{"compound": "zincblende CdSe", "method": "GGA-PBEsol", "electron band mass [m₀]": 0.05, "measured": "CdSe (F-43m): electron mass = 0.119 m_e (film, doped, 10.5 nm, 4.2 K, cyclotron resonance)"}